DFT results

GdVO4 (I41/amd, No. 141)
functional: revPBE
lattice constant a: 7.342 Å
lattice constant c: 6.405 Å
expt.: a = 7.211, c = 6.35 Å (zircon type, X-ray diffraction)

C15 TaV2 (Fd-3m)
functional: vdW-DF2
lattice constant a: 7.241 Å
expt.: a = 7.16 Å (MgCu2 type, neutron diffraction)

rocksalt BaSe (Fm-3m, No. 225)
functional: r2SCAN0
lattice constant a: 6.637 Å
expt.: a = 6.59 Å (powder, X-ray diffraction)

rocksalt EuO
functional: optB86b-vdW
lattice constant a: 5.011 Å
expt.: a = 5.16 Å (B1 (NaCl))

phenacite-type Li2WO4
functional: DFT-PBEsol
lattice constant a: 14.358 Å
lattice constant c: 9.570 Å
expt.: a = 14.361, c = 9.602 Å (phenakite type, single crystal, X-ray diffraction)

SbAs (R3m, No. 160)
functional: r2SCAN0
lattice constant a: 4.002 Å
lattice constant c: 11.599 Å
expt.: a = 4.066, c = 10.889 Å (single crystal, 295 K, single-crystal X-ray diffraction)

C15 LaRu2 (Fd-3m, No. 227)
functional: revPBE+D3
lattice constant a: 7.595 Å
expt.: a = 7.702 Å (cubic Laves phase, MgCu2 type)

γ-Si3N4 (Fd-3m, No. 227)
functional: DFT (LDA)
lattice constant a: 7.691 Å
expt.: a = 7.735 Å (cubic spinel (c-Si3N4), 300 K, synchrotron x-ray powder diffraction)

Ta4AlC3 (P63/mmc)
functional: r2SCANh
lattice constant a: 3.081 Å
lattice constant c: 24.592 Å
expt.: a = 3.1, c = 24.1 Å (α)

K4Si23 clathrate
functional: HSEsol
lattice constant a: 10.227 Å
expt.: a = 10.275 Å (clathrate I)

tetragonal BiOCl (P4/nmm, No. 129)
functional: r2SCAN+D3
lattice constant a: 3.886 Å
lattice constant c: 7.393 Å
expt.: a = 3.887, c = 7.354 Å (diffraction)

L21 Co2MnGe
functional: HSEsol
lattice constant a: 5.656 Å
expt.: a = 5.743 Å (Heusler)

Sc5Ga3 (P63/mcm)
functional: MS2
lattice constant a: 8.066 Å
lattice constant c: 5.897 Å
expt.: a = 8.067, c = 6.036 Å (Si3Mn5 type)

beta-LiAl (Fd-3m, No. 227)
functional: DFT (LDA)
lattice constant a: 6.242 Å
expt.: a = 6.36 Å

Tl2O3 (Ia-3, No. 206)
functional: DFT-PBE
lattice constant a: 10.769 Å
expt.: a = 10.59 Å (D5_3 (bixbyite type), diffraction)

TmPt2 (Fd-3m)
functional: DFT-PBEsol
lattice constant a: 7.542 Å
expt.: a = 7.556 Å (MgCu2 type (C15))

δ′-LiAl3
functional: optB86b-vdW
lattice constant a: 4.019 Å
expt.: a = 4.01 Å (δ' (L12))

tetragonal LaC2 (I4/mmm, No. 139)
functional: r2SCAN0
lattice constant a: 3.950 Å
lattice constant c: 6.553 Å
expt.: a = 3.93, c = 6.56 Å (C11)

UB4 (P4/mbm, No. 127)
functional: BEEF-vdW
lattice constant a: 7.058 Å
lattice constant c: 3.982 Å
expt.: a = 7.075, c = 3.979 Å (UB4 type, X-ray diffraction)

Sr-åkermanite (Sr2MgSi2O7)
functional: BEEF-vdW
lattice constant a: 8.110 Å
lattice constant c: 5.244 Å
expt.: a = 8.011, c = 5.164 Å (295 K, powder XRD)

LaOBr (P4/nmm, No. 129)
functional: SCAN
lattice constant a: 4.130 Å
lattice constant c: 7.599 Å
expt.: a = 4.145, c = 7.359 Å (PbFCl type)

CdI2-type MgI2 (P-3m1, No. 164)
functional: vdW-DF2
lattice constant a: 4.304 Å
lattice constant c: 7.061 Å
expt.: a = 4.14 Å (CdI2 type)

Eu (Im-3m)
functional: DFT-PBEsol
lattice constant a: 4.238 Å

Heusler Pd2ZrAl (Fm-3m, No. 225)
functional: revPBE+D3
lattice constant a: 6.347 Å
expt.: a = 6.394 Å (polycrystal, powder X-ray diffraction)

FeBr2 (P-3m1, No. 164)
functional: B3LYP
remark: it relaxed far from the starting structure
lattice constant a: 3.871 Å
lattice constant c: 8.950 Å
expt.: a = 3.74 Å (CdI2 type)

TbPO4 (I41/amd, No. 141)
functional: LAK
lattice constant a: 6.948 Å
lattice constant c: 6.082 Å
expt.: a = 6.941, c = 6.07 Å (diffraction)

InVO4 (Cmcm, No. 63)
functional: BLYP
lattice constant a: 5.832 Å
lattice constant b: 8.827 Å
lattice constant c: 6.828 Å
expt.: a = 5.765, b = 8.542, c = 6.592 Å (diffraction, on the paper's own axes)

Ga2Sn2S5 (Pna21, No. 33)
functional: vdW-DF-cx
lattice constant a: 12.302 Å
lattice constant b: 6.184 Å
lattice constant c: 10.845 Å
expt.: a = 12.41, b = 6.22, c = 10.88 Å (diffraction, on the paper's own axes)

CdCl2-type NiCl2
functional: B3LYP
remark: it relaxed far from the starting structure
lattice constant a: 3.555 Å
lattice constant c: 25.580 Å
expt.: a = 3.465, c = 17.304 Å (single crystal, single-crystal X-ray diffraction)

B2 HfCo
functional: RPBE
lattice constant a: 3.198 Å
expt.: a = 3.165 Å (primitive cubic, powder, mechanically alloyed)

SrBi2O6 (P-31m)
functional: revTPSS
lattice constant a: 5.595 Å
lattice constant c: 5.426 Å
expt.: a = 5.541, c = 5.34 Å (diffraction)

CsGdZnTe3 (Cmcm, No. 63)
functional: RPBE
lattice constant a: 4.555 Å
lattice constant b: 17.919 Å
lattice constant c: 12.053 Å
expt.: a = 4.416, b = 16.715, c = 11.699 Å (153 K, X-ray diffraction, on the paper's own axes)